First-principles data

GGA-PBEsol run on orthorhombic perovskite GaNdO3 finished: average volume per atom = 11.4 Å^3/atom [experiment: volume 11.44 Å³/atom (diffraction)]
rev-vdW-DF2 run on CrI6Mn2 (space group No. 12), +1% biaxial strain in the (001) plane finished: average volume per atom = 33.2 Å^3/atom
PET-MAD-S 1.6 (machine-learned potential) run on BIn3P4 (space group No. 44), +1.2% biaxial strain in the (001) plane finished: average volume per atom = 23.0 Å^3/atom
r²SCAN run on Ni2S3 (space group No. 148) finished: average volume per atom = 15.2 Å^3/atom
DFT-LDA run on In3Al3As2Sb4 (space group P3m1) finished: average volume per atom = 28.7 Å^3/atom
DFT-LDA run on Br6Na2W (space group No. 225) finished: average volume per atom = 26.7 Å^3/atom
r2SCAN+rVV10 run on K2CdSiTe4 (space group Fmm2), +2.25% biaxial strain in the (010) plane finished: average volume per atom = 33.3 Å^3/atom
PET-MAD-S 1.6 (machine-learned potential) run on AsNb9O25 (space group No. 85), +3% uniaxial strain along [110] finished: average volume per atom = 13.7 Å^3/atom
r2SCAN+rVV10 run on W2MoSe6 (space group P-6m2), at 0.5 GPa finished: average volume per atom = 21.1 Å^3/atom
GGA-PBEsol run on Rb2LiAuH6 (space group I4/mmm), +1% uniaxial strain along [100] finished: average volume per atom = 15.4 Å^3/atom
r²SCAN run on N2Si (space group No. 205), -1.2% biaxial strain in the (001) plane finished: average volume per atom = 7.2 Å^3/atom
GGA-PBEsol run on O7V2Y2 (space group No. 227), +1.5% biaxial strain in the (111) plane finished: average volume per atom = 11.4 Å^3/atom